Crystal	Space group	System	Theory	Remark	Result	measured
HfSn2	P6222	(0001) surface, 12.6 Å film	DFT (PBEsol)	-	density of states within about 0.2 eV of the Fermi level 0.566 states/eV per atom	-
wurtzite MgTe	-	-	DFT (PBEsol)	-	theoretical widest gap near the Fermi level 2.384 eV; theoretical gap between filled and empty levels 2.384 eV	band gap = 3.49 eV (β, wurtzite, direct)
theta-Al₂O₃	-	neutral aluminum-site vacancy (6-fold site), 30-atom supercell, Al-rich conditions	DFT (PBE)	doubtful: it includes the strain energy of another functional's geometry	defect formation energy 12.28 eV	-
ScAlO₃	R32	-	rSCAN	-	theoretical widest gap near the Fermi level 4.990 eV; theoretical gap between filled and empty levels 4.990 eV	-
Fe₂O₃	R3̄c	-	rigid-ion Morse (force field)	-	volume 9.5 Å³/atom	volume = 10.06 Å³/atom (diffraction)
ZrN	P63/mmc	-	optB86b-vdW	doubtful: it includes the strain energy of another functional's geometry	energy of formation -1.92 eV/atom	ZrN (Fm-3m): formation enthalpy = -355.28 kJ/mol (298 K)
Yb₄SO₃	Pm3̄m	-	DFT (PBE)	-	lattice constant a 5.050 Å; mean distance from S to its 6 nearest neighbours 2.525 Å	-
ZrTiN2	Pmmn	(010) surface, 8.9 Å film	DFT (PBEsol)	doubtful: it includes the strain energy of another functional's geometry	surface energy 1.55 J/m2	-